Computed values

| compound | symmetry | system | method | remark | result | experiment |
|---|---|---|---|---|---|---|
| BaWO$_3$ | Pm$\bar{3}$m, #221 | - | PET-OMAD-S (machine-learned potential) | - | atomic volume 13.1 Å3/atom | - |
| LuH$_2$I | R$\bar{3}$m, #166 | - | HSE06+D3(BJ) | - | lowest q = 0 optical phonon frequency ν$_{opt}$ (minus sign if imaginary) 41.22 cm^-1 | - |
| Ga$_4$N$_2$AsSb | Pmm2, #25 | - | DFT (LDA) | doubtful: it includes the strain energy of another functional's geometry | E$_{form}$ -0.07 eV per atom | - |
| tetradymite-type Bi$_2$Se$_2$Te | - | at 6 GPa | r2SCAN+D3(BJ) | - | volume change -11.05 % | - |
| YZrPt$_4$Al$_2$ | P$\bar{6}$m2, #187 | - | hybrid DFT (HSE06) | doubtful: it includes the strain energy of another functional's geometry | E$_{form}$ -1.32 eV per atom | - |
| LuHfSbO$_6$ | P312, #149 | - | DFT-PBEsol | without LO-TO splitting | highest-frequency Γ mode without LO–TO splitting 659 cm^-1 | - |
| Zn$_5$Tl$_2$S$_8$ | I$\bar{4}$m2, #119 | - | PBEsol+D3(BJ) | - | calculated smallest valence-to-conduction band gap at the same k-point 0.699 eV | - |
| SrTe | F-43m | - | TASK | - | calculated band gap 5.05 eV | SrTe (Fm-3m): smallest direct gap 3.6 eV (optical spectroscopy) |
| CaSeS | Cmcm, #63 | - | DFT (LDA) | - | E$_{form}$ -1.40 eV per atom | - |
| CdTlAs$_3$O$_6$ | R3, #146 | - | hybrid DFT (HSE06) | - | lowest q = 0 optical phonon frequency ν$_{opt}$ (minus sign if imaginary) 38.69 cm^-1 | - |
| open-framework silicon (Si24) | - | +1.12% shear strain between [010] and [001] | spline MEAM (force field) | - | strain energy 0.270 meV/atom; tangential stress 0.365 GPa | - |
| Rb$_2$CsNbO$_4$ | I$\bar{4}$2m, #121 | - | SG4 | - | static ε$_r$ 8.5 | - |
| SrCa$_2$As$_2$ | P$\bar{3}$m1, #164 | - | AFQMC | - | cohesive energy (E$_{coh}$) 3.536 eV per atom | - |
| SrMg$_3$O$_4$ | Pm$\bar{3}$m, #221 | - | HISS+SOC | - | calculated smallest valence-to-conduction band gap at the same k-point 4.838 eV | - |
| CaPbF$_6$ (calcium hexafluoroplumbate) | Fm$\bar{3}$m, #225 | at 4 GPa | DFT-PBEsol | without LO-TO splitting | highest-frequency Γ mode without LO–TO splitting 618 cm^-1 | - |
| MgCdGe$_2$P$_4$ | I$\bar{4}$, #82 | - | DFT (r2SCAN) | - | static ε$_r$ 11.8 | - |